Simulation summary

K2Li2SnTe4, (110) film, about 9 Å thick (on the ordered crystal's own axes), with S for the outermost Te by HSE => ionization potential (IP) 5.9 eV
Zr₂Y₃CaN₆ (C2/m) by r²SCAN => D(E) averaged from about 0.4 eV below to about 0.4 eV above E_F 0.141 states/eV per atom
SnPd₈Pt₂ (P1̄) by HSE03 => D(E) averaged from about 0.4 eV below to about 0.4 eV above E_F 0.892 states/eV per atom
Rh2AgGa2 (P4/mbm) by optPBE-vdW => D(E) averaged from about 0.2 eV below to about 0.2 eV above E_F 0.373 states/eV per atom
AlZr₄C₂Sb (P6̄m2) by GGA-PBEsol (remark: without LO-TO splitting) => ω_max(Γ) 573 cm^-1
orthorhombic calcium titanate, calcium-site copper (Cu(Ca)), 1 in 8 by r2SCANh => computed gap between the highest occupied and lowest unoccupied levels 2.483 eV, total spin magnetic moment of the cell 1 μB, maximum local spin moment 0.726 μB
BaSr2Pd2 (Cmc21), (110) surface, 13.2 Å film by r²SCAN => D(E) averaged from about 0.2 eV below to about 0.2 eV above E_F 0.490 states/eV per atom
CsKMgSnS4 (I222) by GGA-PBEsol => average ε_∞ 4.535, direction-averaged n(0) 2.129
NbTaC₂ (I4₁/amd), (101) face, 11.9 Å film by OFR2 => computed E_g 0.0 eV
ZnCa₂BaSe₄ (Cmcm), neutral missing selenium atom (v(Se)) (next to 4 Ca), 32-atom cell by r²SCAN (remark: doubtful: the moment doesn't fit the electron count, so bands are partly filled on this k-mesh) => total spin magnetic moment of the cell 0.889 μB, maximum local spin moment 0.033 μB
Zr₂Hf₃SSe₉ (Cm) by r2SCAN+rVV10 => computed E_g 0.7 eV
AlGa₃TeSe₃ (P3m1), neutral missing selenium atom (v(Se)) (site 1 of 6), 64-atom cell by HSE06+D3(BJ) (remark: doubtful: the cell, or its vacuum, may be too small for this result) => computed max. energy gap near E_F 1.289 eV, computed gap between the highest occupied and lowest unoccupied levels 1.289 eV
Pd₅ZrCa₄, slab cut parallel to the (110) plane, about 10 Å thick ({110} on the underlying cubic axes), with La for the outermost Ca by HSE => computed E_g 0.0 eV
Ni₅Co₄ (I4/mmm) by EAM (force field) => lowest ω_opt(Γ) (< 0 if imaginary) 172.3 cm^-1
antifluorite lithium oxide, lithium-site cadmium (Cd(Li)), 3.85% Cd by evGW@r2SCAN (remark: doubtful: the cells may differ in a second way, such as a distortion that only some of them made, so their differences needn't come from the stated change) => computed max. energy gap near E_F 3.059 eV, computed gap between the highest occupied and lowest unoccupied levels 2.479 eV [experimental value: undoped Li2O (Fm-3m): band gap 8.0 eV]
PtTi₃C₂ (P6₃/mmc) by HSE => D(E) averaged from about 0.4 eV below to about 0.4 eV above E_F 0.403 states/eV per atom
AgMgBaGe₂ (I4̄m2), germanium-site arsenic (As(Ge)), 1 in 10 by BEEF-vdW => D(E) averaged from about 0.4 eV below to about 0.4 eV above E_F 0.270 states/eV per atom
Zn3Se2Te (I-4m2), (100) surface, 6.1 Å film by DFT-LDA => electron affinity χ 3.9 eV
ZnTi₅Sb₂ (I4/mcm), (101) face, 11.4 Å film by DFT-LDA (remark: doubtful: it includes the strain energy of another functional's geometry) => surface formation energy 2.0 J/m2
PdFeYSi₂ (I4̄m2), (100) face, 9.9 Å film by GGA-PBEsol => mean NN distance 2.456 Å, film thickness (nucleus to nucleus) 8.255 Å, smallest interatomic separation 2.296 Å
eulytite (bismuth orthosilicate) by HSE => computed max. energy gap near E_F 5.331 eV, computed gap between the highest occupied and lowest unoccupied levels 5.331 eV [experimental value: optical gap 4.35 eV (single crystal, transmission cut-off wavelength)]
PdIn (P213), (001) surface, 7.8 Å film by r²SCAN => mean NN distance 2.696 Å, film thickness (nucleus to nucleus) 6.121 Å, smallest interatomic separation 2.662 Å
Fe₂Ba₂OSe₂F₂ (I4/mmm), (100) face, 8.2 Å film by GGA-PBEsol (remark: doubtful) => spin polarization P close to the Fermi level -29.41 %
Zr₈NO₂ (P3̄m1), (101̄0) face, 17.5 Å film by r²SCAN => mean NN distance 2.119 Å, film thickness (nucleus to nucleus) 15.86 Å, smallest interatomic separation 2.082 Å